Within DFT-LDA, C11b niobium disilicide (I4/mmm, No. 139) is found to have a DOS within ~0.2 eV of EF of 0.315 states/eV per atom, a mean carrier speed at the Fermi energy of 6.768 10⁵ m/s and a total-energy difference E − E_P6422 of 108.4 meV atom⁻¹.
When unstrained FeGe (P6/mmm) is measured, the ordered moment is 1.6 μB (single crystal, for Fe, 4.2 K, single-crystal neutron diffraction). hexagonal iron germanide (P6/mmm, No. 191) (+2.4% strain along the [11-20] axis, no transverse cell relaxation) was studied in rMS-RPBEl, where its DOS within ~0.2 eV of EF equals 0.681 states/eV per atom, its spin polarization around the Fermi energy equals -36.29 % and its largest on-site spin moment equals 1.622 μB.
Within v2-sregTM, CdO (Fm-3m) (+2% biaxial strain in the (001) plane, other dimensions held) is found to have a DOS within ~0.2 eV of EF of 0.211 states/eV per atom and a mean carrier speed at the Fermi energy of 2.071 10⁵ m/s.
Within GGA-PBEsol, Ti3Ru2NiGa2Al (Amm2) is found to have a DOS within ~0.2 eV of EF of 0.703 states/eV per atom.
Ge3Sn (Fm-3m) was studied in GGA-PBEsol, where its DOS within ~0.2 eV of EF equals 0.590 states/eV per atom.
Within N12, Ir2Ni (P-3m1) (-0.75% biaxial strain in the (11-20) plane) is found to have a DOS within ~0.2 eV of EF of 1.260 states/eV per atom, a mean carrier speed at the Fermi energy of 4.043 10⁵ m/s, an E_strain of 2.982 meV atom⁻¹ and a mean in-plane stress σ∥ (positive = tensile) of -4.765 GPa.
Y6Ga2CN (P4/mmm) was studied in r²SCAN, where its DOS within ~0.2 eV of EF equals 0.305 states/eV per atom.
Pt3SSe3Te2 (Cm) (+2% biaxial strain in the (001) plane, other dimensions held) was studied in rMS-RPBEl, where its DOS within ~0.2 eV of EF equals 0.305 states/eV per atom.
Within DFT-LDA, GaCo4 (I4/m, No. 87) is found to have a DOS within ~0.2 eV of EF of 1.383 states/eV per atom, a spin polarization around the Fermi energy of -55.66 %, a modulus of rigidity (Hill average) of 90.83 GPa, a modulus of elasticity (Hill average) of 241.4 GPa, a c11 of 336.4 GPa and a c12 of 174.0 GPa.
Within r²SCAN, PdSc2Sb3 (P-4m2, No. 115) (+1.5% biaxial strain in (001), no Poisson relaxation) is found to have a DOS within ~0.2 eV of EF of 0.607 states/eV per atom, an E_strain of 6.163 meV atom⁻¹ and a mean in-plane stress σ∥ (positive = tensile) of 2.772 GPa.
Within optB86b-vdW+SOC, Fe2SrS6 (P-31m, No. 162) is found to have a DOS within ~0.2 eV of EF of 0.458 states/eV per atom.
GaInCu2Ag2Sc2 (P-4m2, No. 115) was studied in r²SCAN+SOC, where its DOS within ~0.2 eV of EF equals 0.349 states/eV per atom.